LuOs2 (P63/mmc): calculated and measured properties

Lattice constant c. Calculations give 8.683 Å with PBEsol and 8.768 Å with r2SCAN. Measurements give 8.661 Å (C14) and 8.661 Å (hexagonal Laves C14, MgZn2-type, 300 K, powder XRD).

Lattice constant a. Calculations give 5.231 Å with r2SCAN and 5.213 Å with PBEsol. In the lab it is 5.257 Å (hexagonal Laves C14, MgZn2-type, 300 K, powder XRD) and 5.254 Å (C14).

Band gap. Calculations give 0.00 eV with LDA, 0.00 eV with PBE, 0.00 eV with MS2, 0.00 eV with PBEsol, 0.00 eV with WC and 0.00 eV with r2SCAN. Experiment gives 0 eV (a metal, no gap).